PBEsol predicts that LiTlS (space group P3m1) has a K0 of 17 GPa.

SCAN+rVV10 predicts that LaSb₂O₄Cl (space group P4/mmm) has a calculated VBM–CBM gap of 0.91 eV.

HSE06+D3 gives yttrium oxybromide (space group R3̄m) a cell volume per atom of 21.1 Å³/atom.

LDA predicts that tetragonal PbTiO3 (space group P4mm) (+3% biaxial strain in the (110) plane) has a cell volume per atom of 12.6 Å³/atom. Experiment gives unstrained PbTiO3 (P4mm) a volume of 12.68 Å³/atom (298 K, diffraction).

SevenNet-l3i5+D3(BJ) (machine-learned potential) gives InSbF₆ (space group C2/m) a lowest q = 0 optical phonon frequency ν_opt (minus sign if imaginary) of -46.21 cm^-1.

PBEsol predicts that CaIn₂PbI₃Br₃ (space group P1) has a ΔEf of -1.10 eV per atom.

SevenNet-0 (machine-learned potential) gives Cu₆AlGe (space group P6̄m2) (remark: without LO-TO splitting) a maximum zone-center phonon frequency (no LO-TO splitting) of 273 cm^-1.

PBEsol predicts that Ba₂ReH₇ (space group Cm) ((001) biaxial strain, ε = +0.8%) has a cell volume per atom of 14.0 Å³/atom.